DFT results

compound & space group & lab value & theory & net magnetic moment [μB per atom] \\
\hline
Ti4NbCN4 & P63/mmc & - & DFT-r2SCAN & 0.00 \\
SrNaBr$_{3}$ & R3c & - & DFT-r2SCAN & 0.00 \\
ZnO & P4/nmm & ZnO (P63mc): saturation moment per atom = 0.0045 μB (298 K, defect-induced magnetism, 480 nm thick film, maximum versus thickness; bulk is diamagnetic, SQUID magnetometry) & r2SCAN+rVV10 & 0.00 \\
HfMn$_{2}$O$_{6}$ & P$\bar{3}$1m & - & r2SCAN+U & 0.00 \\
SnNaSb & P6$_{3}$mc & - & DFT-HSE06 & 0.00 \\
HfNb3C3N & P4/mmm & - & DFT-r2SCAN & 0.00 \\
FeBaO$_{3}$ & I4/mmm & FeBaO3 (cubic perovskite, Pm-3m): saturation moment per atom = 0.7 μB (powder, in a saturating field, magnetisation) & DFT-r2SCAN & 0.80 \\
SnAu$_{2}$Li & Fm$\bar{3}$m & - & DFT-r2SCAN & 0.00 \\